According to SevenNet-0 (machine-learned potential), MnCoNiAu6 [Cm] has an average volume per atom of 16 Å³/atom.

At the HISS level, Y5Ti3N8 [R-3m] (+1.6% uniaxial strain along [1-100]) shows an average volume per atom of 12 Å³/atom.

At the HSE level, In5AlAs4Sb2 [P3m1] shows an average volume per atom of 30 Å³/atom.

According to HSE, Au3Cu [I4/mmm] has an average volume per atom of 16 Å³/atom. In experiments on Au3Cu (Pm-3m), the volume is 15.76 Å³/atom (diffraction).

At the EAM (force field) level, Fe6Co2Pt3Ni [Amm2] (biaxial ε∥ = +1.5%, (100) plane) shows an average volume per atom of 12 Å³/atom.

According to HSE, LuNi4Ga2Al [R-3m] (+1% biaxial strain in the (10-10) plane) has an average volume per atom of 14 Å³/atom.

According to CHGNet 0.3.0 (machine-learned potential), ZnCd3S4 [P-43m] has an average volume per atom of 25 Å³/atom.

According to HSE, mercury(II) sulfide [I-4m2] has an average volume per atom of 26 Å³/atom. In experiments on HgS (F-43m), the volume is 25.05 Å³/atom (diffraction).